orthorhombic ReU₂B₆ (Pbam) by r2SCAN meta-GGA => ΔHf -0.60 eV atom⁻¹
CaPtGa (Pnma) by r2SCAN meta-GGA => ΔHf -0.99 eV atom⁻¹
Cd3Si8P8Br6 (P312) by r²SCAN+rVV10 => ΔHf -0.47 eV atom⁻¹
AgAlO2 (Pna21) by r²SCANh => ΔHf -2.13 eV atom⁻¹
beta-bismuth trifluoride by r2SCAN meta-GGA => ΔHf -2.61 eV atom⁻¹ [experimental value: formation enthalpy = -899.6 kJ/mol (solution calorimetry)]
tetragonal Ca₂Cs₃Br₇ (I4/mmm) by r²SCAN+rVV10 => ΔHf -2.22 eV atom⁻¹
monoclinic CrMnKCl₆ (Pc) by DFT (PBE) => ΔHf -1.27 eV atom⁻¹
orthorhombic Ni₂Ac₂O₅ (Pbam) by r²SCAN+U => ΔHf -2.56 eV atom⁻¹
orthorhombic Ru₂DyB₂ (Fddd) by DFT (PBE) => ΔHf -0.54 eV atom⁻¹
tetragonal CrTaGe (P4/nmm) by r2SCAN meta-GGA => ΔHf -0.21 eV atom⁻¹
monoclinic MnCuSI (Cc) by HSE06 hybrid DFT => ΔHf -0.73 eV atom⁻¹
rhombohedral Al₃RuCa₂ (R3̄m), no spin by DFT (PBE) => ΔHf -0.35 eV atom⁻¹
trigonal ZrAgSe₂ (P3̄m1) by r²SCAN+rVV10 => ΔHf -1.00 eV atom⁻¹
monoclinic NaK₂BP₂ (C2/m) by r2SCAN meta-GGA => ΔHf -0.54 eV atom⁻¹
orthorhombic manganese(III) phosphate (MnPO₄) (Cmcm) by r2SCAN meta-GGA => ΔHf -2.28 eV atom⁻¹
orthorhombic SOBr₂ (Pca2₁) by r²SCAN+D4 => ΔHf -0.43 eV atom⁻¹
tetragonal IrYSbO (P4/nmm) by r2SCAN meta-GGA => ΔHf -1.83 eV atom⁻¹
monoclinic trichloroisocyanuric acid (C₃O₃N₃Cl₃) (C2/c) by r²SCAN+D4 => ΔHf -0.31 eV atom⁻¹
orthorhombic Fe₅K₃F₁₅ (Pbam) by r²SCAN+U+rVV10 => ΔHf -2.75 eV atom⁻¹
tetragonal Ga₄ZnPtHf (P4/mmm) by r2SCAN meta-GGA => ΔHf -0.47 eV atom⁻¹
monoclinic CrO₅S (Cm) by r²SCAN+U => ΔHf -1.67 eV atom⁻¹
orthorhombic Al₄CaSrO₈ (Imm2) by r2SCAN meta-GGA => ΔHf -3.32 eV atom⁻¹
monoclinic Sr₂NaIO₆ (P2₁/c) by r2SCAN meta-GGA => ΔHf -2.02 eV atom⁻¹
In2Te3 (Cc) by r²SCAN+rVV10 => ΔHf -0.42 eV atom⁻¹ [experimental value: In2Te3 (β, F-43m): formation enthalpy = -199 kJ/mol, or -0.412 eV/atom]